Computed values

DFT-PBEsol gives W$_{2}$ReSi$_{6}$ (space group Immm, no. 71) a magnetic moment per atom of 0.0 μB per atom.
r2SCAN+rVV10 gives Na$_{2}$SnTe$_{2}$ (space group Pnma, no. 62) a crystallographic density D$_{x}$ of 4.26 g/cm^3, a decomposition energy (negative if stable) of 53 meV/atom and an E$_{coh}$ per atom of 2.87 eV/atom.
DFT-HSE06 predicts that BaYI5 (space group P21/m) has a computed band gap of 3.1 eV.
DFT-r2SCAN predicts that ZnInF$_{3}$ (space group Pm-3m, no. 221) has a magnetic moment per atom of 0.0 μB per atom.
DFT-r2SCAN predicts that Hf$_{4}$Ni$_{2}$C (space group Fd-3m, no. 227) has a volume of 16 Å^3/atom.
DFT-r2SCAN gives Mg$_{2}$Pt (space group Pnma, no. 62) a heat of formation of -0.7 eV/atom. In experiments on Mg2Pt (I4/mcm), the formation enthalpy is -195.6 kJ/mol (powder, 298 K, solution calorimetry in tin).
DFT-r2SCAN gives Si: silicon with 1 B added and 4 Si removed, in charge state −2, structure 2a864a an energy referenced to the starting point of -0.77 eV.
PBEsol against the same structure gives C15 ZrIr$_{2}$ (compare: structure) a ΔE (PBEsol) with respect to the trial's reported lower-lying structure of 108 meV/atom.